First-principles data

AlInZr$_2$ (space group P4/mmm) by DFT-r2SCAN → density of states within about 0.4 eV of the Fermi level 0.598 states/eV per atom
Ni$_2$Ir$_7$Y$_3$ (space group C2/m) by r²SCAN+SOC → density of states within about 0.4 eV of the Fermi level 0.785 states/eV per atom
AgHg2BSe4 (space group I-4) by HSE12 → calculated smallest direct gap 0.908 eV, hole mass (harmonic mean over directions) 0.194 m_e
MoWTa$_2$S$_8$ (space group P3m1), neutral S on the W site (S$_{\mathrm{W}}$), periodic cell with 48 atoms by r²SCAN+D3(BJ) → mean outward shift of the defect site's first shell of neighbours 0.066 Å, largest shift of a host atom 0.138 Å
AlGa$_4$Sb$_5$ (space group Cm), neutral vacant Sb site (Va$_{\mathrm{Sb}}$) (site 3 of 5), periodic cell with 30 atoms by DFT-PBEsol → mean outward shift of the defect site's first shell of neighbours -0.523 Å, largest shift of a host atom 0.888 Å
In$_3$S$_4$ (space group I4$_1$/amd), Ge-on-In substitution (Ge$_{\mathrm{In}}$) (6-fold site), 1 in every 12 substituted by DFT-PBEsol → substitution energy 0.40 eV
WTi$_2$CaO$_8$ (space group C2/m) by DFT-r2SCAN → hole mass (harmonic mean over directions) 2.095 m_e
Co8N (space group Fm-3m), (111) surface, 16.4 Å film by HISS (remark: doubtful: this k-mesh is coarse for a metal) → work function 4.66 eV
Pt3PdNi4 (space group P4mm) by DFT-r2SCAN → volume 13.0 Å³/atom
Ni$_2$PdIrSi$_2$ (space group P4mm), neutral Ni on the Pd site (Ni$_{\mathrm{Pd}}$), 24-atom simulation cell, with respect to the elemental phases by DFT-PBEsol → formation energy 0.51 eV
In$_4$Pd$_5$Pt$_4$ (space group P$\bar{1}$), neutral Pd on the Pt site (Pd$_{\mathrm{Pt}}$) (site 1 of 2), periodic cell with 26 atoms by r²SCAN-L → density of states within about 0.4 eV of the Fermi level 0.414 states/eV per atom
AgPtY$_2$(110) slab (space group P4/mmm), 7.4 Å thick film by DFT-PBEsol → calculated band gap 0.00 eV
Pd$_6$WMg (space group P4/mmm), neutral Mg on the Pd site (Mg$_{\mathrm{Pd}}$) (next to 2 Mg, 8 Pd and 2 W), periodic cell with 32 atoms by MGGAC → density of states within about 0.4 eV of the Fermi level 0.537 states/eV per atom
magnesium boronitride (Mg$_3$BN$_3$) (space group P6$_3$/m), neutral interstitial B (B$_{\mathrm{i}}$), periodic cell with 28 atoms by DFT-r2SCAN (remark: doubtful) → calculated widest gap near the Fermi level 0.829 eV
BiGa$_3$Pt$_4$Sr$_2$ (space group C222), neutral vacant Ga site (Va$_{\mathrm{Ga}}$) (4-fold site), 30-atom simulation cell, with respect to the elemental phases by r²SCAN+SOC (remark: doubtful: it includes the strain energy of another functional's geometry) → formation energy 0.61 eV
Fr3K2AgSb2 (space group R-3m), neutral K vacancy, 32-atom cell by DFT-r2SCAN → mean outward shift of the defect site's first shell of neighbours -0.207 Å, largest shift of a host atom 0.674 Å
V2MoB4 (space group Immm), (100) surface, 6.0 Å film by PET-OMat-S (machine-learned potential) → surface energy 3.32 J/m2
AlIn$_2$F$_6$(010) slab (space group C2/m), 14.5 Å thick film by r²SCAN+D4 (remark: doubtful) → work function 5.60 eV
BaTe (space group Pm-3m), neutral Te vacancy, 32-atom cell by DFT-r2SCAN → mean outward shift of the defect site's first shell of neighbours 0.176 Å, largest shift of a host atom 0.259 Å
Ag$_6$GeSO$_8$ (space group I4$_1$/amd), Mo-on-Ag substitution (Mo$_{\mathrm{Ag}}$) (5-fold site), 1 in every 12 substituted by EV93 → net spin moment of the cell 0.998 μB, largest spin moment on one atom 0.727 μB
AgNi$_3$La$_2$Si$_4$ (space group P$\bar{4}$m2), neutral Ag on the La site (Ag$_{\mathrm{La}}$), periodic cell with 30 atoms by DFT-r2SCAN → mean outward shift of the defect site's first shell of neighbours -0.031 Å, largest shift of a host atom 0.132 Å
IrTiHf$_2$O$_8$, slab cut parallel to the (010) plane, t$_{film}$ ≈ 10 Å, surface ∥ parent {110}_tet, S replacing the outermost O by DFT-HSE06 → magnetic moment 0.08 μB/atom
Zr3Ti2Al3 (space group C2) by DFT-r2SCAN → density of states within about 0.4 eV of the Fermi level 0.970 states/eV per atom, energy of mixing from Ti5Al3 and Zr5Al3 in the Fmmm structure -0.504 meV/atom
Y4IrAg3 (space group P4/mmm), (110) surface, 9.9 Å film by r²SCAN+rVV10 → density of states within about 0.2 eV of the Fermi level 0.717 states/eV per atom
Bi$_2$AlIn(110) slab (space group I$\bar{4}$2d), 9.3 Å thick film by DFT-PBEsol → surface energy 0.39 J/m2
SrBaSeTe(11$\bar{2}$0) slab (space group R3m), 4.6 Å thick film by DFT-PBEsol → ionization potential 4.50 eV
GaCoRhFe(110) slab (space group F$\bar{4}$3m), 4.1 Å thick film by HISS (remark: doubtful: the cells may be in different spin or electronic states, so their differences needn't come from the stated change) → magnetic moment 1.44 μB/atom
magnesium orthogermanate (Mg$_2$GeO$_4$) (space group Cmc2$_1$) by DFT-HSE06 → formation energy -2.35 eV/atom
plumbic oxide (PbO$_2$) (space group I4/m), (110) slab, 15.9 Å thick film by rSCAN → calculated smallest direct gap 0.886 eV
PtCoW (space group Imm2), neutral W on the Pt site (W$_{\mathrm{Pt}}$), 27-atom simulation cell, with respect to the elemental phases by DFT-r2SCAN → formation energy 1.28 eV
CaNiIn4 (space group Cmcm) by DFT-r2SCAN → lattice constant a 4.407 Å, lattice constant b 16.65 Å, lattice constant c 7.316 Å, density 6.904 g/cm³, mean distance to the nearest neighbour 2.786 Å, shortest distance between two atoms 2.558 Å [measured: a = 4.401, b = 16.549, c = 7.294 Å (diffraction, on the paper's own axes)]
Ti2CrIr (space group Fm-3m, #225), Rh-on-Ir substitution (Rh_Ir), site fraction 1/8 by DFT-r2SCAN → density of states within about 0.4 eV of the Fermi level 0.640 states/eV per atom, spin polarisation near the Fermi level -72.23 %, net spin moment of the cell 6.471 μB, largest spin moment on one atom 1.617 μB